Computed values

When Pb3HfNb2O9 in P4/mmm is calculated with SevenNet-l3i5 (machine-learned potential) (remark: without LO-TO splitting), the ω_max(Γ) is 585 cm^-1. We ran SevenNet-0+D3(BJ) (machine-learned potential) on WSTe in P-3m1 (-2.25% biaxial strain in the (0001) plane) (remark: without LO-TO splitting) and found that its ω_max(Γ) is 376 cm^-1. We ran SevenNet-0 (machine-learned potential) on BaAg2Se2 in I4/mmm (+1% biaxial strain in the (001) plane) (remark: without LO-TO splitting) and found that its ω_max(Γ) is 141 cm^-1. We ran PET-MAD-S 1.6 (machine-learned potential) on Ga4Al3As7 in R3m (remark: without LO-TO splitting) and found that its ω_max(Γ) is 383 cm^-1. When NaPd2O3 in R-3m is calculated with MACE-MPA-0 (machine-learned potential) (remark: without LO-TO splitting), the ω_max(Γ) is 470 cm^-1. We ran PBEsol on ordered Ge0.5Si0.5O2 in Cmmm ((001) plane strained biaxially by +0.8%) (remark: without LO-TO splitting) and found that its ω_max(Γ) is 856 cm^-1. We ran PET-OMat-S (machine-learned potential) on omega-phase titanium (remark: without LO-TO splitting) and found that its ω_max(Γ) is 212 cm^-1. When wurtzite ZnS in P63mc (+1% uniaxial strain along [0001], other dimensions held) is calculated with PBE (remark: without LO-TO splitting), the ω_max(Γ) is 315 cm^-1. In the lab, unstrained ZnS (F-43m) shows a highest zone-centre phonon of 276.9 cm⁻¹ (inelastic neutron scattering at room temperature). We ran PBE on caesium peroxide (CsO) in Immm (in the unit cell of RbO) (remark: without LO-TO splitting) and found that its ω_max(Γ) is 838 cm^-1. Measurements on unstrained CsO (Immm) find a highest zone-centre phonon of 742.5 cm⁻¹ (powder, Raman). We ran PET-OMat-S (machine-learned potential) on B1 zinc telluride (remark: without LO-TO splitting) and found that its ω_max(Γ) is 42 cm^-1. In the lab, ZnTe (zinc blende, F-43m) shows a highest zone-centre phonon of 177 cm⁻¹ (single crystal, 300 K, off-resonance Raman). When ordered W0.5Mo0.5Se2 in P-6m2 ((0001) plane strained biaxially by -1.5%) is calculated with PET-MAD-S 1.6+D3(BJ) (machine-learned potential) (remark: without LO-TO splitting), the ω_max(Γ) is 361 cm^-1. We ran SevenNet-0 (machine-learned potential) on YMnAs2 in P4/nmm (remark: without LO-TO splitting) and found that its ω_max(Γ) is 228 cm^-1. We ran SevenNet-l3i5 (machine-learned potential) on Cu2SnSiO4 in P-3m1 (remark: without LO-TO splitting) and found that its ω_max(Γ) is 644 cm^-1. When cubic strontium tin oxide (in the unit cell of BaSnO3) is calculated with PBEsol (remark: without LO-TO splitting), the ω_max(Γ) is 625 cm^-1. When NaCu3O2 in R-3m is calculated with SevenNet-l3i5 (machine-learned potential) (remark: without LO-TO splitting), the ω_max(Γ) is 545 cm^-1. We ran PET-OMat-S (machine-learned potential) on a sheet of GeSe (+2.25% biaxial strain in its plane) (remark: doubtful: it relaxed to a cell whose proportions differ from the given one's by over 8%; without LO-TO splitting) and found that its ω_max(Γ) is 237 cm^-1.